First-principles data

* Mo3Al2N6 (P63/mcm, no. 193): r2SCAN meta-GGA shear modulus 204 GPa, Young's modulus 495 GPa
* ZnCdHg2S4 (I-42m, no. 121): HSE06 hybrid DFT calculated band gap 1.40 eV
* Th3Y4KAs6Te2 (R-3m, no. 166): r2SCAN meta-GGA volume 28.0 Å³ per atom
* MoHf(100) surface (Pm-3m, no. 221): r2SCAN meta-GGA surface energy 2.09 J/m²
* Rh2TlO4(110) surface (Fd-3m, no. 227): r2SCAN meta-GGA work function 4.58 eV
* Ni4Tb3P4(105) surface (Immm, no. 71), NSP calculation: r2SCAN meta-GGA surface energy 1.45 J/m²
* Sr7Cu16ZnO24 (Pmm2): r²SCAN+U net magnetic moment 0.00 μB per atom
* SrLaAlTiO6 (F-43m): r2SCAN meta-GGA density 5.81 g/cm³, energy above competing phases 12 meV/atom, cohesive energy 6.63 eV/atom
* AlP (Pm-3n): DD-RSH-CAM calculated excess of the least direct gap over the band gap by DD-RSH-CAM 0.12 eV
* Sc16GdBa14KO40 (Pm, no. 6): r2SCAN meta-GGA density 5.19 g/cm³, energy above competing phases 45 meV/atom, cohesive energy 6.34 eV/atom
* rock-salt yttrium nitride: r2SCAN meta-GGA volume 14.7 Å³ per atom [expt.: volume 14.65 Å³/atom (diffraction)]
* MgK2Si (P63/mmc, no. 194): r2SCAN meta-GGA net magnetic moment 0.00 μB per atom
* Zn5Ta17 (P2/m, no. 10): r²SCAN, harmonic lowest optical phonon at Γ (negative if imaginary) by r2SCAN 19 cm⁻¹, highest phonon at Γ without the LO shift by r2SCAN 205 cm⁻¹, lowest phonon among the waves that double the cell (negative if imaginary) by r2SCAN 10 cm⁻¹, most imaginary phonon (negative, or 0 if there is none) by r2SCAN 0 cm⁻¹, top of the phonon spectrum by r2SCAN 208 cm⁻¹, mean phonon frequency by r2SCAN 126 cm⁻¹
* CdCl2O8 (Pa-3, no. 205), carriers: electrons: HSE06 with spin-orbit coupling where it matters, at 300 K density-of-states mass of the electrons in HSE06 0.48 mₑ
* AlInO3 (Pnma, no. 62): G0W0@r²SCAN (with r²SCAN's spin-orbit coupling added) calculated least direct gap by G0W0 with spin-orbit coupling 4.75 eV, calculated excess of the least direct gap over the band gap by G0W0 with spin-orbit coupling 0.00 eV
* CuLa3SiTe7 (P63, no. 173): HSE06 hybrid DFT calculated band gap 1.64 eV
* FeAl (iron monoaluminide) (P4/mmm, no. 123): r2SCAN meta-GGA density 5.46 g/cm³, energy above competing phases 47 meV/atom, cohesive energy 4.33 eV/atom, states at Fermi level 0.50 per eV per atom [expt.: FeAl (Pm-3m): density 5.56 g/cm³]
* CdCuLiGeS4 (Pc, no. 7): HSE06 hybrid DFT calculated band gap 2.34 eV
* Al3Y8AsO19 (P21, no. 4): r2SCAN meta-GGA net magnetic moment 0.00 μB per atom
* SnCa3O3Te (Pmn21, no. 31): HSE06 hybrid DFT calculated least direct gap 1.17 eV, calculated band gap with spin-orbit coupling 1.10 eV
* VNb2O3 (P4/mmm, no. 123): GGA-PBEsol (remark: the magnetic order is undecided) net magnetic moment 0.05 μB per atom
* ReScCu4Cs2Te4Se4 (C2, no. 5): r2SCAN meta-GGA shear modulus 11 GPa, Young's modulus 27 GPa
* Sn4HfCa23O32 (Amm2, no. 38): r²SCANh calculated band gap with spin-orbit coupling 2.35 eV, density 4.02 g/cm³, energy above competing phases 76 meV/atom
* Al4Zn4Cd3Se12 (P1, no. 1): r2SCAN meta-GGA electronic permittivity by r2SCAN 6.07